First-principles data

crystal; symmetry; case; theory; remark; result; expt.
trigonal NbWRh6; P-3m1; -; DFT (PBEsol); -; enthalpy of formation -0.4 eV/atom; -
orthorhombic Zn3Hg2S4Te; Imm2; -1.6% biaxial strain in the (001) plane; DFT (PBEsol); -; cell volume per atom 23 Å3/atom; -
AuAgGe4P4; P2/c; -; DFT (PBEsol); -; mean distance between the Ge site and its first-shell neighbors 2.442 Å; -
B2 IrAl; Pm-3m; +0.75% biaxial strain in the (111) plane; HSE06 hybrid DFT; -; theoretical energy gap 0.0 eV; -
tetragonal MoRu4Ge3; I4/mmm; -; DFT (PBEsol); -; enthalpy of formation -0.1 eV/atom; -
rhombohedral CoMnF6; R-3; -; r2SCAN meta-GGA; doubtful; mh* (harmonic average over directions) 2.847 m0; -
chromium diselenide (CrSe2); -; atomically thin sheet; DFT (PBEsol); "not the ground state; without LO-TO splitting"; highest optical phonon frequency at Γ 265 cm-1; -
triclinic tungsten thiotetrabromide (WSBr4); P-1; on the lattice of WSCl4; r²SCAN+D3(BJ); -; "average distance from each atom to its closest neighbor 2.327 Å; mean distance between the Br site and its first-shell neighbors 2.448 Å"; -
monoclinic C32H16O6; P21/c; -; rVV10; without LO-TO splitting; highest optical phonon frequency at Γ 3133 cm-1; -
tetragonal TaGeSb; P4/nmm; -; RPA@r²SCAN; -; enthalpy of formation -0.3 eV/atom; -
rhombohedral BaCrF6; R-3m; spins alternating (10-11) planes; DFT-LDA; -; maximum atom-resolved spin moment 1.819 μ_B; -
In4P2BiSb; Pmm2; -0.5% uniaxial strain along [100]; HSE06 hybrid DFT; -; theoretical energy gap 0.0 eV; -
monoclinic ZrSn2S2Se4; Cm; at 1 GPa; rev-vdW-DF2; -; cell volume per atom 24 Å3/atom; -
orthorhombic ZrSn; Cmcm; -; TM; -; "DOS within ~0.2 eV of EF 0.503 states/eV per atom; mean Fermi speed 3.455 10⁵ m/s"; -
orthorhombic La3FeO6; Cmc21; spins ferromagnetic; WC; -; maximum atom-resolved spin moment 3.688 μ_B; -
tetragonal Sc8Si; I4/mmm; -; mBEEF; -; enthalpy of formation -0.1 eV/atom; -
rhombohedral OsSb6O12; R-3; -; rev-vdW-DF2; -; enthalpy of formation -1.4 eV/atom; -
tetragonal Nb2VCr; P4/mmm; on the lattice of Nb2VMo; MACE-MPA-0 (machine-learned potential); -; "Voigt–Reuss–Hill shear modulus 22.40 GPa; E_VRH 63.48 GPa; C11 238.6 GPa; C12 73.18 GPa; C13 77.20 GPa; C33 219.4 GPa"; -
monoclinic Rb2Na3Br5; C2/m; -; PET-OMat-S+D3(BJ) (machine-learned potential); -; cell volume per atom 32 Å3/atom; -
tetragonal Cs2RbNbOF5; I4mm; +2% biaxial strain in the (100) plane; r2SCAN meta-GGA; -; cell volume per atom 21 Å3/atom; -
cubic TiNi3; Fm-3m; -; r2SCAN meta-GGA; -; enthalpy of formation -0.3 eV/atom; TiNi3 (P63/mmc): formation enthalpy -168.8 kJ/mol (298 K, direct synthesis calorimetry)
monoclinic CuGaSTe; Cc; -; PET-MAD-S 1.6 (machine-learned potential); -; compression modulus 64 GPa; -
monoclinic HgGeTe; C2/m; -; DFT (PBEsol); -; "c 4.382 Å; ρ 7.743 g cm⁻³; average distance from each atom to its closest neighbor 2.837 Å; interaxial angle β in the conventional cell 90.46 degrees"; -
rhombohedral Lu6TaO12; R-3; -3% biaxial strain in the (0001) plane; r2SCAN meta-GGA; -; cell volume per atom 12 Å3/atom; -